Calculated properties

CaSrHf₂O₆ (Amm2, orthorhombic) | SevenNet-l3i5 (machine-learned potential) | average volume per atom: 13.6 A^3/atom
Mn₅CdS (P4/mmm, tetragonal) | DFT-r2SCAN | density of states within about 0.4 eV of the Fermi energy: 0.598 states/eV per atom | maximum local spin moment: 3.762 μB
MnFeNi (Cm, monoclinic), uniaxial strain ∥ [010]: -0.75% | SevenNet-0 (machine-learned potential) | average volume per atom: 10.6 A^3/atom
Mn6PbCSn3 (P63/mmc) | DFT-PBE | average volume per atom: 16.1 A^3/atom
TiSiO₄ (P2, monoclinic), +3% [100]/[001] shear strain | DFT-r2SCAN | calculated bandgap: 4.51 eV
TlAlO₂ (Fd3̄m, cubic) | DFT-PBE | average volume per atom: 16.6 A^3/atom [experiment: TlAlO2 (R-3m): volume 14.90 Å³/atom (diffraction)]
cubic SrZrO3 (Pm-3m) | DFT-PBEsol | frequency of the lowest Γ-point optical mode (negative values denote imaginary frequencies): -79.62 cm-1 | mean electronic dielectric constant ε∞: 4.640 | mean long-wavelength refractive index: 2.154 | linear birefringence (e-ray index minus o-ray index): 0.000
TiNI, sheet, +1% uniaxial strain along a shortest lattice vector | DFT-PBEsol | transverse in-plane strain ε_trans: -0.235 %
CuInSn2P4 (I-4), +1.2% uniaxial strain along [001] | PET-MAD-S 1.6 (machine-learned potential) | average volume per atom: 23.5 A^3/atom
Ga₂SeTe₂, 2D slab | DFT-PBE | frequency of the lowest Γ-point optical mode (negative values denote imaginary frequencies): -43.21 cm-1
Ge₉Sn (Imm2, orthorhombic) | DFT-PBEsol | ΔHf: 0.02 eV per atom
MgZn₅Se₃Te₃ (P3m1, trigonal), fixed CdZn₅Se₃Te₃ cell | HSEsol | calculated minimum direct energy gap: 1.538 eV
PdSi (Pmmn, orthorhombic) | DFT-r2SCAN | compression modulus: 165 GPa
ZrS (P4/nmm, tetragonal) | rev-vdW-DF2 | average volume per atom: 17.9 A^3/atom [experiment: volume 19.88 Å³/atom (diffraction)]
w-BN, +1.5% (101̄0) biaxial strain | HSE06+D3(BJ) | calculated bandgap: 6.49 eV [experiment: unstrained BN (hexagonal, P63/mmc): band gap 5.96 eV]
MoTe₂, 2D slab, +0.75% in-plane uniaxial strain perpendicular to the shortest lattice vector | DFT-PBEsol | density of states within about 0.2 eV of the Fermi energy: 0.245 states/eV per atom
CaZnCl₄, 2D slab, biaxial strain ε∥ = +1.5% | HSE06@PBE | calculated minimum direct energy gap: 5.604 eV
CuSbTe₂ (P3m1, trigonal) | PET-OMat-S (machine-learned potential) (remark: without LO-TO splitting) | highest phonon wavenumber at q = 0 (without LO–TO splitting): 179 cm-1
EuBi2O4Br (P4/mmm) | DFT-PBE | maximum local spin moment: 6.009 μB
Zr₃Mn₃Sn₂ (P6̄m2, hexagonal) | MACE-MPA-0 (machine-learned potential) | average volume per atom: 19.5 A^3/atom
Pt₂Ge (P6₃/mmc, hexagonal) | DFT (LDA) | density of states within about 0.2 eV of the Fermi energy: 0.537 states/eV per atom
HfSnO₄ (P2₁/c, monoclinic) | DFT-PBE (remark: doubtful: it includes the strain energy of another functional's geometry) | total-energy difference E − E_P4̄m2: -53.05 meV per atom
AuCuSn₂ (P3̄m1, trigonal) | optB88-vdW | ΔHf: -0.03 eV per atom
NbSiC₂ (P3m1, trigonal), P3m1 configuration, 12% heteroatomic pairs | DFT-PBE | ΔHf: -0.05 eV per atom